Formula; Symmetry; Case; Theory; Mean atomic volume [Å^3/atom]; experiment
SrZnInGe₂; Imm2; -; hybrid DFT (HSE06); 23.3; -
GaAl₃P₂As₂; Amm2; at 6 GPa; DFT (r2SCAN); 20.3; -
YAu₂Ge₂; I4/mmm; -; r²SCAN+SOC; 19.7; -
half-Heusler ScPdSb; -; -; DFT (r2SCAN); 21.3; -
ZrNbMoCu; F-43m; -; DFT (LDA); 16.0; -
Ta₂CrRu; P4/mmm; -; SCAN; 14.9; -
SnGe; P-6m2; -; DFT (PBEsol); 28.6; -
KTl₂InBr₄; P2/m; -2.4% biaxial strain in the (100) plane; PET-OMat-S (machine-learned potential); 37.5; -
Cu₂ZnGeTe₄; I4̄; -1.5% biaxial strain in the (001) plane; revM06; 27.3; -
Ga2AsSb; P3m1; -1.2% uniaxial strain along [11-20]; hybrid DFT (HSE06); 25.6; -
Co₃NiAl₄; Im3̄m; -; DFT (r2SCAN); 11.5; -
ZrW₂SSe₅; Cm; -; GFN1-xTB (tight binding); 20.4; -
delta′-NbN; P6₃/mmc; -; DFT (LDA); 10.3; volume 10.55 Å³/atom (diffraction)
Pd3Ag; R-3m; -; hybrid DFT (HSE06); 15.5; -
KRbLaYTe2S2; P2/m; -; MACE-MPA-0 (machine-learned potential); 34.6; -
Ba₃Bi₂O₈; R3̄m; -; DFT (r2SCAN); 18.6; -
HfNi₆Sb; P4/mmm; -; DFT (r2SCAN); 12.6; -
K₂CaZrS₄; P2/m; -; hybrid DFT (HSE06); 24.9; -
CsBiN; C2/m; -1% biaxial strain in the (010) plane; DFT (r2SCAN); 37.5; -
LiNbOsPb; F4̄3m; -; DFT (LDA); 15.8; -
CaAg₂GeS₄; I222; -; PET-OMat-S (machine-learned potential); 22.8; -
Hf₄RhIn; P4/mmm; -1.2% biaxial strain in the (001) plane; PET-OMAD-S (machine-learned potential); 20.0; -
GaAlB₃N₅; R3m; -; DFT (LDA); 7.7; -
PbBrI; R3̄m; at 2 GPa; SevenNet-0+D3(BJ) (machine-learned potential); 34.9; -
CoV; P4/mmm; -; PET-OMat-S (machine-learned potential); 11.7; -
tellurobismuthite (Bi₂Te₃); -; -3.6% uniaxial strain along [1-100]; vdW-DF-C09; 34.1; unstrained Bi2Te3 (R-3m): volume 33.87 Å³/atom (diffraction)
La2PSe; R-3m; -; DFT (PBEsol); 27.0; -
Li₃Tl; Fm3̄m; -; DFT (PBEsol); 17.9; volume 18.55 Å³/atom (diffraction)
Mg₃VO₄; P2/c; -2.4% biaxial strain in the (100) plane; DFT (r2SCAN); 9.1; -
fluorite ThO₂; -; at 9 GPa; DFT (r2SCAN); 14.1; ThO2 (Fm-3m) at ambient pressure: volume 14.63 Å³/atom (diffraction)
Si5C3Ge2; I-4m2; -0.8% biaxial strain in the (001) plane; hybrid DFT (HSE06); 13.8; -
GaAl3N4; P3m1; -; DFT (PBEsol); 10.7; -